Simulation summary

With WC, we obtain for CoMnTe$_2$ (space group #164) a net spin moment of 0.7 Bohr magnetons per atom.
Calculations on AlC$_2$SnTi$_4$ (space group #187) with DFT (r2SCAN) (remark: doubtful: it includes the strain energy of another functional's geometry) yield a ΔH$_f$ of -0.8 eV per atom.
Calculations on parkerite-type Bi$_2$Pd$_3$Se$_2$ (under biaxial strain of +3% in the (010) plane) with MACE-MPA-0 (machine-learned potential) yield a strain energy of 9.067 meV atom⁻¹ and a half-trace of the in-plane stress tensor (compression negative) of 1.923 GPa.
Calculations on Ge5SiN8 (space group I-4) (+2% biaxial strain in the (001) plane) with LAK yield a m$_e$* of 0.27 m_0.
With GW (G0W0@PBE), we obtain for CsF$_6$Sb (space group #148) a theoretical band gap of 9.3 eV.
With hybrid DFT (HSE06), we obtain for a two-dimensional structure of NbSb$_2$Se$_8$Ta (remark: doubtful: the step to a band edge, which was taken from another method's bands, may not hold here) a theoretical band gap of 0.0 eV.
With DFT-PBE, we obtain for Ba$_2$O$_6$TiZr (space group #123) (+3% [001]/[110] shear strain) a m$_e$* of 0.62 m_0.
With DFT-PBE, we obtain for 21R-CSi (under biaxial strain of -0.8% in the (0001) plane) a unit-cell parameter a of 3.070 angstrom, a lattice parameter c of 53.22 angstrom, a crystallographic density D$_x$ of 3.218 g/cc, an average nearest-neighbour interatomic distance of 1.884 angstrom, a shortest Si nearest-neighbour distance of 1.883 angstrom and a largest Si–ligand distance in the first coordination shell of 1.901 angstrom. Measurements on unstrained CSi (21R, R3m) find a = 3.079, c = 52.89 Å. Measurements on unstrained CSi (6H, P63mc) find a density of 3210 kg/m³ (300 K).
With DFT-PBE, we obtain for CaO$_3$Zr (space group #8) a ΔH$_f$ of -3.2 eV per atom. When CaO3Zr (Pnma) is measured, the formation enthalpy is -1766.9 kJ/mol, or -3.6625 eV/atom (298 K).
With HSE06@PBE, we obtain for a two-dimensional structure of GaS (ΔL/L$_0$ = +1.6% along the in-plane direction orthogonal to a shortest lattice vector, other dimensions clamped) a theoretical lowest direct bandgap of 3.206 eV.
With DFT-PBE, we obtain for Mn4Se3Te (space group Pmm2) a largest local spin magnetic moment μ$_{spin}$ of 3.930 μ_B.
With DFT-PBE, we obtain for B$_6$Sb (space group #166) a theoretical band gap of 2.0 eV.
Calculations on Zr3Ag (space group Pm-3m) (-0.5% biaxial strain in the (001) plane) with DFT (r2SCAN) yield a lowest Γ-point phonon frequency excluding acoustic modes (imaginary reported as negative) of 101.4 cm-1.
Calculations on Al$_2$CuTi (space group #44) with PET-OMat-S (machine-learned potential) yield a ΔH$_f$ of -0.2 eV per atom.
Calculations on CaCuO2 (space group P4/mmm) with DFT-PBEsol yield a θ$_D$ from elastic constants of 560.8 K.
With DFT-PBEsol, we obtain for AlN$_4$Sc$_2$Y (space group #139) a mean atomic volume of 11 Å³/atom.
Calculations on Ba$_3$Mn$_2$O$_8$ (space group #166) with DFT (r2SCAN) yield a unit-cell parameter a of 5.716 angstrom, a lattice parameter c of 21.44 angstrom, a crystallographic density D$_x$ of 5.336 g/cc and an average nearest-neighbour interatomic distance of 1.915 angstrom. As measured, it has a = 5.711, c = 21.444 Å (rhombohedral (hexagonal setting), powder, 300 K, hexagonal setting, diffraction) and a density of 5.25 g/cm³.
With optB88-vdW, we obtain for Al$_2$As$_4$BGa (space group #8) (external pressure of 1 GPa) (remark: doubtful: the gap is so narrow that the bands may be crossed or inverted) a theoretical band gap of 0.1 eV.
With PET-OMat-S (machine-learned potential), we obtain for Ba$_2$O$_6$RuTi (space group #123) a mean atomic volume of 13 Å³/atom.
With DFT-PBE, we obtain for Si2N2O (space group Cmc21) (+2% uniaxial strain along [100], other dimensions held) a m$_h$* (harmonic average over directions) of 1.984 m_0 and a stress along the uniaxial loading direction (positive for tension) of 6.267 GPa.
With DFT-PBEsol, we obtain for K$_2$NbO$_6$Ta (space group #160) a mean atomic volume of 13 Å³/atom.
With HSE06+D3(BJ), we obtain for BiGaSe2Te (space group Cm) a theoretical lowest direct bandgap of 1.215 eV.
Calculations on CuAu-I-type MnPd with DFT-PBE yield a unit-cell parameter a of 2.848 angstrom, a lattice parameter c of 3.655 angstrom, a crystallographic density D$_x$ of 9.035 g/cc, an average nearest-neighbour interatomic distance of 2.720 angstrom, a shortest Mn nearest-neighbour distance of 2.720 angstrom and a largest Mn–ligand distance in the first coordination shell of 2.848 angstrom. In the lab, MnPd (P4/mmm) shows a = 2.877, c = 3.585 Å (diffraction).
Calculations on Al7N2P3As2 (space group Cm) (at 1.5 GPa) with DFT-PBEsol yield a mean atomic volume of 17 Å³/atom.
Calculations on TaRu3 (space group Pm-3m) with SevenNet-0 (machine-learned potential) yield a mean atomic volume of 15 Å³/atom.
Calculations on O$_6$Si$_2$Sn (space group #5) (keeping the GeSi$_2$O$_6$ lattice) with DFT-PBEsol yield a theoretical lowest direct bandgap of 3.441 eV.
With DFT-PBEsol, we obtain for C15 HfNi$_2$ (space group #227) a mean atomic volume of 13 Å³/atom. In the lab, HfNi2 (Fd-3m) shows a volume of 13.72 Å³/atom (diffraction).
Calculations on MoSe$_4$W (space group #164) (external pressure of 1.5 GPa) with DFT (LDA) yield a m$_h$* (harmonic average over directions) of 0.933 m_0.
With DFT (LDA), we obtain for AlAs$_3$In$_6$P$_4$ (space group #160) a mean atomic volume of 26 Å³/atom.
Calculations on Li$_2$NbO$_6$Sb (space group #146) (keeping the Li$_2$NbBiO$_6$ lattice) with DFT-PBEsol yield a theoretical lowest direct bandgap of 2.861 eV.
With PBEsol+D3(BJ), we obtain for Cl$_4$I$_2$Li$_3$Na$_3$ (space group #10) a theoretical band gap of 3.0 eV.
With PET-OMat-S+D3(BJ) (machine-learned potential), we obtain for SeTeZn$_2$ (space group #156) (under biaxial strain of +2% in the (0001) plane) a lowest Γ-point phonon frequency excluding acoustic modes (imaginary reported as negative) of 39.54 cm-1.